Simulation summary

Formula	Space group	System	Functional	Remark	Result	experiment
Mg-Y-Pd compound Mg2YPd5	#139	-	r2SCAN+SOC	-	electronic DOS in a window of about ±0.4 eV centered on the Fermi energy 0.316 states/eV per atom	-
AgBiF5 (silver bismuth fluoride)	#15	Au incorporated on the Ag sublattice (Au_Ag), 1 in 4	HSE	doubtful: the cell isn't fully relaxed	electronic DOS in a window of about ±0.4 eV centered on the Fermi energy 0.003 states/eV per atom	-
SiP (silicon phosphide)	-	Ge incorporated on the Si sublattice (Ge_Si) in a sheet, 1 in 32	GGA-PBEsol	-	electron affinity χ 4.57 eV	-
ordered Cs0.75K0.25VN2	#115	-	WC	-	electron band mass 0.20 m_0	-
ordered In0.5Ga0.5As0.5Sb0.5	#25	neutral In antisite on the As site (In_As) (site 3 of 3), 24-atom cell, from the pure elements	r²SCAN	doubtful	formation enthalpy 1.84 eV	-
InAlO3 (indium aluminum oxide)	#161	-	HSE	-	lattice constant a 5.129 Å; unit-cell parameter c 13.35 Å; ρ 6.216 g cm⁻³; mean nearest-neighbor separation 1.927 Å; smallest interatomic separation 1.885 Å	-
Tl2WCl4Br2	C2/m	neutral Br vacancy, 36-atom cell, from the pure elements	LDA	doubtful: it includes the strain energy of another functional's geometry	formation enthalpy 3.38 eV	-
Sr2H3B5O11	#5	neutral B vacancy (V_B) (site 3 of 3), 42-atom cell, from the pure elements	MACE-MPA-0 (machine-learned potential)	-	formation enthalpy 8.85 eV	-
ScNbO4 (scandium niobate)	#15	(010)-oriented surface, 10.5 Å film	WC	doubtful: it includes the strain energy of another functional's geometry	γ_surf 1.15 J m⁻²	-
Chevrel-phase SrMo6S8	-	P incorporated on the S sublattice (P_S) (3-fold site), 1 in 16	HSE	-	electronic DOS in a window of about ±0.4 eV centered on the Fermi energy 0.323 states/eV per atom	-
ordered PbSe0.5Te0.5 (100)	#31	11.1 Å film	GGA-PBEsol	-	calculated bandgap 0.45 eV	bulk PbSe0.5Te0.5 (alloy, Fm-3m): band gap 0.3 eV (300 K, optical gap)
InI2 (indium diiodide)	#52	(001)-oriented surface, 11.0 Å film	SG4	-	calculated Eg (direct) 2.220 eV	-
ordered GaP0.5Sb0.5	#1	neutral Sb vacancy (V_Sb) (site 2 of 3), 24-atom cell, from the pure elements	OFR2	doubtful: it includes the strain energy of another functional's geometry	formation enthalpy 2.57 eV	-
Fe-Co-Pt compound FeCoPt	#107	(110)-oriented surface, 5.7 Å film	HSE	doubtful: the cells may be in different spin or electronic states, so their differences needn't come from the stated change	workfunction 4.78 eV	-
K2CuCoH6 (potassium copper cobalt hydride)	-	film with its surfaces parallel to the (11-20) planes, about 11 Å thick (on the ordered crystal's own axes)	r²SCAN	-	electron affinity χ 1.86 eV	-
ordered ZrFe4Si1.5Ge0.5	#38	-	PBEsol+DMFT	-	highest long-lived on-site d-electron moment in the paramagnetic (PM) phase 0.658 Bohr magnetons; max. instantaneous d moment 1.861 Bohr magnetons; quasiparticle mass renormalization 1.819	-
Cu2HgSnTe4	I-42m	Bi substituting for Hg, 1 in 4	GAM	doubtful: it includes the strain energy of another functional's geometry	energy of substitution 0.37 eV	-
Heusler MnCo2Si	Fm-3m	-	SCAN+rVV10	-	electronic DOS in a window of about ±0.4 eV centered on the Fermi energy 0.303 states/eV per atom; electron spin polarization in an energy window around EF 90.56 %; maximum local spin moment 3.132 Bohr magnetons	ordered moment 3.6 μB (L21, for Mn)
Ti-Fe-Pt compound TiFePt2	#139	-	GGA-PBEsol	-	heat of formation -0.71 eV/atom	-
WMo2SnS8 (tungsten molybdenum tin sulfide)	#187	neutral S vacancy (V_S) (site 1 of 4), 48-atom cell, from the pure elements	r2SCAN+D3(BJ)	-	formation enthalpy 4.02 eV	-
Mn2Fe3Pt2Ni3	P4mm	-	r2SCAN+rVV10	not the ground state	magnetic moment 2.03 μ_B/atom	-
ordered Cd0.5Hg0.5Te (001)	#62	6.0 Å film	HSE12s	-	calculated bandgap 1.15 eV	-
ordered LaScHf0.5Zr0.5Pt2	#21	-	HSE	-	calculated bandgap 0.00 eV	-
Hf3Zr3TaN8 (hafnium zirconium tantalum nitride)	#166	neutral Hf vacancy (V_Hf), 30-atom cell, from the pure elements	vdW-DF3-opt1	doubtful: it includes the strain energy of another functional's geometry	formation enthalpy 4.59 eV	-